cubic TaZrK2O6 (space group Fm-3m, No. 225)
functional: TM
remark: doubtful: it includes the strain energy of another functional's geometry
formation energy: -2.67 eV per atom

TaMo2Si2C5 (space group P3m1)
functional: MVS
density of states within about 0.2 eV of the Fermi level: 0.526 states/eV per atom

wurtzite ZnSe (space group P63mc)
functional: GLLB-SC
electron effective mass: 0.12 electron masses
experiment: ZnSe (F-43m): electron mass 0.17 m_e

monoclinic bismuth selenoiodide (space group P2_1/m, No. 11), (100) in-plane biaxial strain of -0.5%
functional: mBEEF
hole mass (harmonic mean over directions): 2.147 m_e